Simulation summary

r²SCAN+U gives Dy₂Mo₂O₇ (I4₁/a) (remark: without LO-TO splitting) a highest-frequency Γ mode without LO–TO splitting of 744 cm^-1. DFT-r2SCAN gives Sr3Co(CN)3 (P63/m) a mean longitudinal optical phonon energy of 41 meV. r²SCAN+rVV10 predicts that KMgBi (P4/nmm) (at 300 K) has an a-axis lattice thermal conductivity of 4.1 W/(m·K), a LTC along the b-axis of 4.1 W/(m·K) and a lattice thermal conductivity along the c axis of 1.3 W/(m·K). In the lab, KMgBi (P4/nmm) shows a thermal conductivity of 3.4 W/(m K) (single crystal, in the basal plane, 300 K, steady-state heater and sink) and a thermal conductivity of 0.929 W/(m K) (single crystal, along c, 300 K, steady-state heater and sink). DFT-r2SCAN gives MgCrO₄ (magnesium chromate) (Cmcm) (at 600 kelvin) a cubic-to-harmonic force ratio in percent at classical thermal displacements of 19, a four-phonon percentage of the total scattering rate of heat-carrying phonons of 16 and a wave-like tunneling share of κ_L in percent of 11.